cobalt manganese nitride (CoMnN2) in No. 115 was studied in r2SCAN, where its maximum magnetic moment on an individual atom equals 2.23 μB, its μ_0M_s equals 0.01 T and its unsigned degree of spin polarisation at E_F equals 67 %.
SrCu6 in P-31m was studied in r2SCAN, where its ρ equals 6.54 g/cm³, its decomposition energy (negative if stable) equals 92 meV per atom, its cohesive energy per atom equals 3.55 eV/atom and its D(E_F) equals 0.39 per eV per atom.
Within r2SCAN+U, potassium titanium vanadium fluoride (K3Ti2V2F13) in No. 139 is found to have a total magnetic moment per atom of 0.00 μB/atom.
LaAuS2 in P63/mmc was studied in r2SCAN, where its atomic volume equals 31.2 Å³/atom.
LuOs2IrB2 in Cmmm (no spin) was studied in r2SCAN, where its atomic volume equals 13.1 Å³/atom.
barium calcium tungsten oxide (Ba2CaWO6) in No. 225 was studied in r2SCAN, where its atomic volume equals 14.8 Å³/atom. Measurements on Ba2CaWO6 (I4/m) find a volume of 14.76 Å³/atom (diffraction).
Within r2SCAN, rubidium cobalt sulfide (RbCoS2) in No. 166 is found to have an atomic volume of 19.4 Å³/atom.
rubidium aluminum molybdenum oxide (RbAlMo2O8) in No. 164 was studied in PBEsol, where its total magnetic moment per atom equals 0.00 μB/atom.
La2CuGaO6 in I4/m was studied in r2SCAN, where its atomic volume equals 11.7 Å³/atom.
Within r2SCAN+rVV10, ordered Sn0.5Ge0.5Te in No. 166 is found to have a ρ of 6.41 g/cm³ and a cohesive energy per atom of 3.27 eV/atom.
Within r2SCAN, YF3 in Cmcm is found to have a ρ of 5.07 g/cm³. In the lab, YF3 (Pnma) shows a density of 5.07 g/cm³.
Within PBE, intermetallic LuIn3 in No. 221 is found to have a formation energy of -0.32 eV/atom.
Within PBEsol, scandium niobium carbide (Sc2NbC2) in No. 164 (compare: elements) is found to have a GGA-PBEsol atomic volume of 14.18 Å³/atom and a PBEsol formation energy of -0.669 eV/atom.
Within PBE, TmAu4 in I4/m is found to have a formation energy of -0.61 eV/atom.
intermetallic Li2LaMg in No. 216 was studied in r2SCAN, where its formation energy equals 0.09 eV/atom.
Cr2Ru2C in P-3m1 was studied in r2SCAN, where its total magnetic moment per atom equals 0.00 μB/atom.